Computed values

[r2SCAN meta-GGA] monoclinic As3 O9 Sc1 (space group Cc, #9) (remark: signs depend on the cell's orientation): e11 coefficient = 0.06 C m⁻², e12 coefficient = 0.18 C m⁻², e13 coefficient = 0.08 C m⁻², e15 coefficient = 0.00 C m⁻², e24 coefficient = -0.19 C m⁻², e26 coefficient = -0.02 C m⁻²
[r2SCAN+U] Co3Al2Si3O12 garnet: one-dimensional r.m.s. amplitude of vibration of cobalt atoms at 0 K = 0.048 Å, one-dimensional r.m.s. amplitude of vibration of aluminum atoms at 0 K = 0.042 Å, one-dimensional r.m.s. amplitude of vibration of silicon atoms at 0 K = 0.039 Å, one-dimensional r.m.s. amplitude of vibration of oxygen atoms at 0 K = 0.052 Å
[HSE06 + SOC] Ag2BeSnS4 (space group I-42m), holes: thermoelectric power (TEP) at 600 K with doping of 1e+18 per cubic centimetre = 698 μV K⁻¹, thermoelectric power (TEP) at 600 K with doping of 1e+19 per cubic centimetre = 500 μV K⁻¹, thermoelectric power (TEP) at 600 K with doping of 1e+20 per cubic centimetre = 307 μV K⁻¹, thermoelectric power (TEP) at 600 K with doping of 1e+21 per cubic centimetre = 138 μV K⁻¹
[r2SCAN+rVV10] GeO (space group Pbcm): formation energy = -1.15 eV/atom [observed: GeO (phase not stated): formation enthalpy = -248.9 kJ/mol, or -1.29 eV/atom (anhydrous black form)]
[r2SCAN meta-GGA] AuBe5-type ZrNi5: vibrational Helmholtz energy A_vib at 50 K = 35 meV per atom, vibrational Helmholtz energy A_vib at 100 K = 33 meV per atom, vibrational Helmholtz energy A_vib at 200 K = 17 meV per atom, vibrational Helmholtz energy A_vib at 298 K = -10 meV per atom, vibrational Helmholtz energy A_vib at 600 K = -133 meV per atom, vibrational Helmholtz energy A_vib at 1000 K = -355 meV per atom
[r2SCAN meta-GGA] hexagonal Cr1 Ge3 La1 (space group P63/mmc, #194): phonon band center = 154 cm^-1, Debye temperature ΘD based on the mean phonon frequency ⟨ω⟩ = 296 K, width of the widest forbidden frequency range between phonon bands = 0 cm^-1, vibrational zero-point energy = 28.7 meV per atom, cV(298 K) = 0.290 J/g·K [observed: Debye temperature = 253 K (polycrystal, calorimetric, relaxation calorimetry)]
[r2SCAN meta-GGA] SrGaAlS4 (space group P4/nbm), at 300 K: lattice thermal conductivity (κl) along [100] = 2.2 W/m·K, phonon thermal conductivity along b = 2.2 W/m·K, LTC along the c-axis = 7.2 W/m·K
[r2SCAN+rVV10] chalcopyrite LiInSe2 (space group I-42d): cV(298 K) = 0.328 J/g·K